Calculated properties

When SrB₂PtO₆ in R-3 (-1.2% biaxial strain in the (0001) plane) is calculated with SevenNet-0 (machine-learned potential), the volume per atom is 11.8 Å³ per atom.

When Sn₄Au₃CuLa₂ in P-4m2 (-0.8% biaxial strain in the (110) plane) is calculated with MACE-MPA-0 (machine-learned potential), the volume per atom is 24.2 Å³ per atom.

We ran DFT-r2SCAN on Mo₂ZnMgO₈ in P2 (remark: doubtful) and found that its hole effective mass (harmonic mean over directions) is 2.377 m₀.

We ran HSE06+D3 on RuN₃O₃Cl in P6₃mc and found that its computed min. direct gap is 2.326 eV and its hole effective mass (harmonic mean over directions) is 2.109 m₀.

When Pt2Al3 in P-3m1 (+2% uniaxial strain along [11-20]) is calculated with PET-MAD-S 1.6 (machine-learned potential), the total energy per atom referenced to zero strain is 3.577 meV atom⁻¹ and the longitudinal stress in uniaxial tension (+) or compression (−) is 3.583 GPa.

When Ti₃Se₅ in C2/c (+2.4% uniaxial strain along [010]) is calculated with DFT-PBEsol, the computed band gap is 0.00 eV.

We ran DFT-r2SCAN on VTiSi4 in F222 (+3% biaxial strain in the (001) plane) and found that its near-Fermi-level density of states (DOS, window half-width ≈ 0.2 eV) is 0.327 states/eV per atom, its total energy per atom referenced to zero strain is 24.11 meV atom⁻¹ and its average in-plane normal stress (+ tensile, − compressive) is 9.044 GPa.

When TiTa4Re5 in P4/mmm (on the lattice of TiTa4Mn5) is calculated with DFT-r2SCAN, the average nearest-neighbor distance is 2.616 angstrom and the mean Re-site bond distance (CN = 8) is 2.624 angstrom.

We ran DFT (LDA) on hexagonal-diamond Ge in P63/mmc (+3% biaxial strain in the (11-20) plane) and found that its total energy per atom referenced to zero strain is 19.44 meV atom⁻¹ and its average in-plane normal stress (+ tensile, − compressive) is 4.519 GPa.

When Al₃MgSr₂ in Cm is calculated with MACE-MPA-0 (machine-learned potential), the formation energy from the elements is -0.20 eV/atom.

When Sn₂Pb₄S₃Se₃ in Cm (-1.5% biaxial strain in the (100) plane) is calculated with DFT-r2SCAN, the total energy per atom referenced to zero strain is 1.888 meV atom⁻¹ and the average in-plane normal stress (+ tensile, − compressive) is -0.639 GPa.

We ran DFT-r2SCAN on BeCd3S4 in I-42m (+2% uniaxial strain along [110]) and found that its electron effective mass m* is 0.20 m₀.

We ran DFT-PBEsol on Cu₃Zn₄ in I4/mmm and found that its near-Fermi-level density of states (DOS, window half-width ≈ 0.2 eV) is 0.235 states/eV per atom.

When In₂ScKBr₆ in R3 (at 1.5 GPa) is calculated with DFT (LDA), the computed band gap is 2.30 eV.

When Sn₄Pd in Ccce (+1% biaxial strain in the (001) plane) is calculated with OFR2 (remark: doubtful), the near-Fermi-level density of states (DOS, window half-width ≈ 0.2 eV) is 0.396 states/eV per atom.

When Al₄CuIr₃ in I4/mmm (I4/mmm order with 50% unlike pairs) is calculated with DFT-r2SCAN, the formation energy from the elements is -0.84 eV/atom.

We ran PBE0 on AlAg₂BSe₄ in I-4 and found that its computed band gap is 3.05 eV.

We ran DFT-r2SCAN on CoCaGe in P4/nmm (at 6 GPa) and found that its a is 3.967 angstrom, its lattice parameter c is 6.596 angstrom, its ρ is 5.492 g/cm3, its average nearest-neighbor distance is 2.543 angstrom, its smallest first-neighbour distance of germanium is 2.351 angstrom and its longest Ge–neighbour distance in the first coordination sphere is 2.351 angstrom.

When Al₈GaInAs₄P₆ in Pm is calculated with DFT-PBEsol, the volume per atom is 21.8 Å³ per atom.

When PbHg3TeSe3 in Cm is calculated with vdW-DF-cx, the hole effective mass (harmonic mean over directions) is 0.444 m₀.

When Cd₄SeSPo₂ in Aem2 is calculated with DFT-PBEsol, the volume per atom is 31.3 Å³ per atom.

We ran r2SCAN+rVV10 on red lead in Pbam (+0.5% uniaxial strain along [100]) and found that its electron effective mass m* is 0.53 m₀.

When Ge4RuP4 in P1 (-0.75% uniaxial strain along [100]) is calculated with MACE-MPA-0+D3(BJ) (machine-learned potential), the total energy per atom referenced to zero strain is 0.285 meV atom⁻¹ and the longitudinal stress in uniaxial tension (+) or compression (−) is -0.667 GPa.

We ran HSE06+D3(BJ) on C₃₂H₂₂Br₂O₂ in P-1 (at 2 GPa) (remark: doubtful) and found that its hole effective mass (harmonic mean over directions) is 1.056 m₀.

We ran PET-OMat-S (machine-learned potential) on AgCa₂LiCl₆ in R3 and found that its volume per atom is 25.2 Å³ per atom.

We ran LDA+SOC on Co₆Hf₃B₃Si₂Ge in Fmm2 and found that its volume per atom is 11.2 Å³ per atom.

We ran HSE12s on Bi₂Ti₃TaP₂ in P3m1 and found that its computed band gap is 0.00 eV.

When Mg₂CdTi in P4/mmm is calculated with BEEF-vdW (remark: doubtful: differences from other cells or methods may come from unequal k-meshes, smearings or other settings), the bulk modulus B0 is 59 GPa.

When Lu2CCl2 in R-3m (at 3 GPa) is calculated with TASK, the electron effective mass m* is 0.52 m₀.

We ran DFT-HSE06 on SiGe₄ in R-3m (at 4.5 GPa) and found that its computed band gap is 0.92 eV. Measurements on Ge0.8Si0.2 (diamond, random alloy, Fd-3m) at ambient pressure find a band gap of 0.85 eV (300 K).

We ran rev-vdW-DF2 on Sn₂SeTe in Cm (+1% uniaxial strain along [100]) and found that its total energy per atom referenced to zero strain is 0.447 meV atom⁻¹ and its longitudinal stress in uniaxial tension (+) or compression (−) is 0.499 GPa.

We ran DFT-PBEsol on titanium dioxide in I4₁/amd and found that its total-energy difference E − E_P63/mmc is 0.28 meV atom⁻¹.